[PET-OMat-S (machine-learned potential)] Au3Sb in P-6m2, No. 187: cell volume per atom = 20.3 Å³ per atom
[r2SCAN] Al6PAs3Sb2 in P3m1, No. 156, pressure: 4 GPa: electron effective mass m* = 0.36 m₀
[rSCAN] Sr2Pd4As2SbP in P4mm, No. 99, (100)-plane biaxial strain: +2.4%, cell clamped out of plane: average DOS within approximately ±0.2 eV of the Fermi level = 0.436 states/eV per atom
[SevenNet-l3i5 (machine-learned potential)] Mg2CdZnS4 in P4/mmm, No. 123 (remark: without LO-TO splitting): highest phonon wavenumber at q = 0 (without LO–TO splitting) = 262 cm-1
[PBEsol] Sc2TaNbSe6 in R3, No. 146, +2% (0001) biaxial strain: average DOS within approximately ±0.2 eV of the Fermi level = 0.555 states/eV per atom
[HSE06] Mg2HfGeO6 in R3, No. 146: calculated minimum direct energy gap = 5.558 eV
[TPSS] Pb4SeTe3 in R3m, No. 160 (remark: doubtful: it includes the strain energy of another functional's geometry): formation enthalpy = -0.24 eV/atom
[PET-OMat-S (machine-learned potential)] KAgCl2 in P4/mmm: C44 = 7.64 GPa
[Stillinger-Weber (force field)] HgZnSe2 in P3m1 (remark: without LO-TO splitting): highest phonon wavenumber at q = 0 (without LO–TO splitting) = 317 cm-1
[PBE+D3(BJ)] Mg3ZnO4 in Pm-3m, No. 221, +3.6% shear, axes [001] and [110] (remark: without LO-TO splitting): highest phonon wavenumber at q = 0 (without LO–TO splitting) = 526 cm-1
[SevenNet-l3i5 (machine-learned potential)] t-zirconium dioxide (remark: without LO-TO splitting): highest phonon wavenumber at q = 0 (without LO–TO splitting) = 637 cm-1 [measured: highest zone-centre phonon 648 cm⁻¹ (tetragonal, powder, Raman spectroscopy)]
[PBE] BiSi2NbO8 in I-4m2, No. 119, +2.25% uniaxial strain parallel to [001]: cell volume per atom = 11.9 Å³ per atom
[rSCAN] ScSi2TaO8 in I-4m2, No. 119, +1.5% (110) biaxial strain: harmonic average of the effective mass of holes over crystal directions = 2.410 m₀
[r2SCAN] hexagonal close-packed silver: average DOS within approximately ±0.2 eV of the Fermi level = 0.275 states/eV per atom, average electron speed at the Fermi level = 13.91 10⁵ m/s
[PBE] IrNi3Si4 in Pm, No. 6, +2% (100) biaxial strain: distance from iridium to the furthest atom in its first coordination sphere = 2.894 Å, strain perpendicular to the (100) plane = -1.735 %
[r2SCAN] MoReSe4 in P-6m2 (remark: doubtful: it includes the strain energy of another functional's geometry): formation enthalpy = -0.42 eV/atom